Computed values

compound, space group, system, functional, remark, result, experiment
W3I7, P2_1/c, (100) slab, r²SCAN, -, ionization potential (IP) 6.32 eV, -
Na2Ti3O7, P21/m, -, r²SCAN, -, self-trapped hole (STH) level above Ev 2.41 eV; hole self-trapping energy 1.01 eV; O-centered hole polaron level depth 2.41 eV, -
YSeBr, Pmmn, -, an estimate of Ce³⁺'s light (PBEsol ΔSCF and a learned potential's force constants), -, estimated ΔE_Stokes(Ce³⁺) 0.36 eV; estimated spectral width of each of the two luminescence bands of trivalent cerium at 300 K 230 meV, -
Al2Cu2Se3S, C2, bromine at an interstitial site (Br_i), "r2SCAN, against HSE06's band edges", -, position of the defect's donor level below E_CBM 1.70 eV; acceptor level above the VBM 1.54 eV; deepest defect level measured from the nearest band edge 0.92 eV, -
AlSc3Si2, Cmcm, -, r²SCAN, -, cell volume per atom 19.1 Å^3/atom, -
AgNiLa, Cmcm, "(131) slab, spin-unpolarized", r²SCAN, -, E_surf 0.93 J m⁻², -
Ir2ScLu, P4/mmm, -, r²SCAN, -, mean formation energy of a set of vacancies 1.86 eV, -
Gd2ICl5, Pm, -, "PBEsol, at the ground state's structure", -, estimated depth of the Ce³⁺ 5d level below the conduction band edge 0.72 eV, -
SnZr8Fe8Ca12Si3O48, I-4, -, r2SCAN+U, -, calculated band gap 3.30 eV, -
TaTi5C3, C2/m, -, r²SCAN, -, cell volume per atom 13.3 Å^3/atom, -
Nb2Ge, I4/mcm, -, r²SCAN, -, density ρ 8.40 g/cm³; decomposition energy (negative if stable) 85 meV atom⁻¹; atomization energy per atom 6.01 eV atom⁻¹; total DOS at the Fermi energy 0.62 per eV per atom, -
Sc17Cu18BiO36, P-3m1, -, r2SCANh, -, net magnetic moment μ 0.00 μ_B/atom, -
barite-type barium selenate, -, -, HSE, -, calculated minimum direct band gap 6.23 eV, -
inverse spinel nickel(II) aluminate, Imma, (013) slab, r2SCAN+U, may be polar, E_surf 1.75 J m⁻², -
PbCu2SiS4, P3221, -, r²SCAN, -, density ρ 5.09 g/cm³; decomposition energy (negative if stable) 17 meV atom⁻¹; atomization energy per atom 3.97 eV atom⁻¹, "PbCu2SiS4 (α, trigonal): density 5.0664 g/cm³ (calculated from X-ray cell)"
Ir5Fe3, Cmmm, temperature: 1600, "PET-OMat corrected by r2SCAN, by classical dynamics", -, "average linear CTE (300–1600 K, MD with a DFT-corrected MLIP) 9.6 ppm/K", -
GaTi4C2, Cmcm, -, r²SCAN, -, calculated band gap 0.00 eV, -
In2AgAsS2, I-4m2, neutral silver-site vacancy (V_Ag), r2SCAN+rVV10, -, vacancy-induced Δμ_tot 0.00 μB, -
Mg15PbGe8Si8N32, P1, -, r2SCANh, -, heat of formation -0.92 eV atom⁻¹, -
GaIn26P27, F-43m, -, r2SCAN+rVV10, -, cell volume per atom 25.3 Å^3/atom, -
Ti2SnN, P63/mmc, -, r²SCAN, -, cell volume per atom 14.5 Å^3/atom, -
Sc7Ge2Te2, Imm2, -, r²SCAN, -, max. atomic moment 0.41 μB; volume magnetization μ0M 0.00 T; absolute value of the spin polarization at EF 0.00 %; energy advantage of parallel spin alignment over the best alternative arrangement -10 meV per magnetic atom, -
ordered Mg0.2Cd0.8O, I-4, "neutral oxygen-site vacancy (V_O), oxygen-rich environment", r²SCAN, -, ΔEf 2.46 eV, -
sodalite-type Al6Sr4O12S, -, (100) slab, r²SCAN, perhaps lowered by a distortion, E_surf 1.55 J m⁻², -
AgTlSe, Pnma, -, r²SCAN, -, high-frequency dielectric constant ε∞ (r2SCAN) 13.48, -
ordered Ta0.5Nb0.5Al3, P4/mmm, -, r²SCAN, -, spin polarization of the current (negative for minority spin) 0.00 %; min. plasma freq. over all directions 1.64 eV; largest principal plasma frequency 1.83 eV; ρλ figure of merit 69.1 10⁻¹⁶ Ω m²; ρ0λ along the optimal transport axis 57.1 10⁻¹⁶ Ω m²; highest ρλ among the transport axes 77.2 10⁻¹⁶ Ω m², -
Na4SeO5, P-1, -, r²SCAN, -, bulk modulus K 54 GPa, -
Pd3FeLi2, Cmmm, neutral iron-site vacancy (V_Fe), r²SCAN, -, vacancy-induced Δμ_tot -3.66 μB, -
trihafnium tetranitride (Hf3N4), I4/mmm, (100) slab, r²SCAN, -, H adsorption energy (r2SCAN) -1.49 eV; Cl adsorption energy (r2SCAN) -1.22 eV; difference in adsorption energies (H minus Cl) at the r²SCAN level -0.27 eV, -
SnAuCsSe3, C2/m, -, HSEsol, -, net magnetic moment μ 0.00 μ_B/atom, -
NiMgO2, I4_1/amd, -, r2SCAN+U, -, net magnetic moment μ 0.00 μ_B/atom, -
CrOF, Pmmn, -, r²SCAN, -, interlayer sliding barrier 6.91 meV/Å²; sliding energy barrier (higher value if there are two interlayer gaps) 6.91 meV/Å², -